| formula | space group | system | theory | remark | result | lab value |
|---|---|---|---|---|---|---|
| AgGaS2 | R-3m | +1.5% shear strain between [11-20] and [1-100] | GW (G0W0@r2SCAN) | - | theoretical smallest direct gap 2.424 eV | unstrained AgGaS2 (I-42d): band gap = 2.7 eV (77 K, photoluminescence excitation) |
| CsLaCdTe$_{3}$ | Cmcm | uniaxial strain ∥ [100]: +0.75% | GGA-PBEsol | - | volume 38.7 A^3/atom | unstrained CsLaCdTe3 (Cmcm): volume = 39.28 Å³/atom (293 K, diffraction) |
| SrSnS$_{2}$ | Pmc2$_{1}$ | - | mBEEF | - | hole effective mass (harmonic mean over directions) 0.186 m₀; energy relative to the Amm2 phase -48.31 meV atom⁻¹ | - |
| Pt$_{5}$Ag$_{4}$ | I4/mmm | - | r²SCAN | - | ρ$_{calc}$ 16.21 g/cc; average nearest-neighbor distance 2.810 Å; lattice parameter a 8.569 Å; c lattice constant 3.925 Å; average nearest-neighbor distance at the 12-coordinate Pt site 2.826 Å | - |
| CoNiIn$_{12}$ | I4/mmm | under biaxial strain of -1.5% in the (110) plane | r²SCAN | - | D(E) averaged from about 0.4 eV below to about 0.4 eV above E$_{F}$ 0.507 states/eV per atom; avg. in-plane stress (+ = tension) -1.458 GPa | - |
| La2Bi2In2O | I4/mmm | - | r²SCAN | - | formation energy from the elements -0.76 eV/atom | - |
| LuBiH$_{2}$O$_{2}$S$_{2}$ | Pm | - | HSE | - | volume 16.2 A^3/atom | - |
| SiGeS$_{4}$ | I$\bar{4}$ | under biaxial strain of -3% in the (100) plane | r²SCAN | - | hole effective mass (harmonic mean over directions) 1.065 m₀; strain energy 10.66 meV atom⁻¹; avg. in-plane stress (+ = tension) -2.493 GPa | - |
| orthorhombic tridymite (SiO2) | C2221 | -1% uniaxial strain along [100] | HSE | doubtful | hole effective mass (harmonic mean over directions) 2.426 m₀ | - |
| CdMnOS | P4/nmm | in the CdCoOS lattice | GGA-PBEsol | - | power reflection coefficient at 589 nm 31.20 %; refractive index n (λ = 589 nm) 1.817; extinction coefficient at 589 nm 1.621; refractive index n (λ = 193 nm) 1.575; extinction coefficient at 193 nm 1.428 | - |
| Hf$_{3}$Zr$_{3}$S$_{2}$Se$_{10}$ | Cm | - | rev-vdW-DF2 | - | theoretical VBM–CBM gap 0.34 eV | - |
| LaNa2BiS4 | P-1 | -3% uniaxial strain along [001] | r2SCANh | - | theoretical smallest direct gap 3.522 eV | - |